Calculated properties

When N_O (site 3 of 3) in Zn₃Mg₂O₅ (Imm2, No. 44) (20% N doping) is calculated with r²SCAN (remark: doubtful), the maximum atom-resolved spin moment is 0.594 μ_B.

When Br substituting for S in WMoSTe3 (P3m1) (under +2.4% of biaxial strain in the (0001) plane (on the ordered crystal's own axes), 1 in 4) is calculated with r²SCAN, the maximum atom-resolved spin moment is 0.577 μ_B.

We ran r2SCAN+rVV10 on H2NiO2 (P-3m1) and found that its maximum atom-resolved spin moment is 1.687 μ_B. In experiments on it, the ordered moment is 2 μB (beta, brucite type, powder, for Ni, neutron diffraction).

When FeKSe₂ (C2/c, No. 15) is calculated with GGA-PBE, the maximum atom-resolved spin moment is 3.226 μ_B. In experiments on it, the ordered moment is 3 μB (powder, for Fe, neutron diffraction).

We ran LDA on Rb3Cr2Cl9 (P63/mmc) and found that its maximum atom-resolved spin moment is 3.046 μ_B.

When BiMnSe₂I (C2/m, No. 12) is calculated with LDA, the maximum atom-resolved spin moment is 4.619 μ_B.

When CoCrS2Br2 (Pmm2) is calculated with rVV10, the maximum atom-resolved spin moment is 2.571 μ_B.

When the L12 MnPt₃(111) surface (4.5 Å thick) is calculated with WC, the maximum atom-resolved spin moment is 4.042 μ_B.